- cubic HfPtSi (No. 216): DFT (LDA) CBM effective mass 1.04 m0
- orthorhombic As$_2$BaHgSr (No. 36), with the lattice vectors of BaSrHgP$_2$: PET-OMat-S (machine-learned potential) lowest ω$_{opt}$(Γ) (< 0 if imaginary) 49.90 cm^-1
- monoclinic Al$_3$Ca$_2$GaTe$_8$ (No. 6): DFT-PBEsol incompressibility 30 GPa
- orthorhombic CoPTa$_2$ (No. 38): DFT-HSE06 density of states within about 0.2 eV of the Fermi energy 0.697 states/eV per atom, average Fermi velocity 3.554 10⁵ m/s
- WPt3Cu2 (P4/mmm): MS-PBEl density of states within about 0.2 eV of the Fermi energy 0.550 states/eV per atom
- tetragonal Cd$_2$CsP$_2$Rb (No. 99), biaxially strained by +0.8% in the (001) plane: DFT-r2SCAN lowest ω$_{opt}$(Γ) (< 0 if imaginary) 60.29 cm^-1
- rhombohedral BSe (No. 166): rev-vdW-DF2 formation energy per atom -0.16 eV per atom
- PdAuIn (Imma): DFT-r2SCAN Debye temperature from elastic constants 229.8 K
- monoclinic O$_2$Sn (No. 12): AM05 theoretical E$_{gap}$ 1.27 eV; vs experiment: O2Sn (P42/mnm): band gap 3.6 eV (300 K, optical)
- hexagonal C$_2$PTa$_4$Zn (No. 187): LAK formation energy per atom -0.60 eV per atom
- tetragonal NbSi$_2$Zr$_2$ (No. 127): DFT-r2SCAN theoretical E$_{gap}$ 0.00 eV
- trigonal I$_6$Na$_2$Te (No. 162): r2SCAN+rVV10 atomic volume 39.1 Å³/atom
- rhombohedral C$_2$NbTa$_2$ (No. 166), with the lattice vectors of NbV$_2$C$_2$: DFT-r2SCAN (remark: without LO-TO splitting) top zone-centre optical mode 767 cm^-1
- trigonal As$_2$Bi$_4$Se$_3$ (No. 164): HSE06+D3 theoretical minimum direct band gap 0.813 eV
- tetragonal AlGa$_4$P$_5$ (No. 119): DFT-r2SCAN atomic volume 20.3 Å³/atom
- hexagonal C$_3$Ca$_3$Se (No. 187): SG4 theoretical E$_{gap}$ 1.05 eV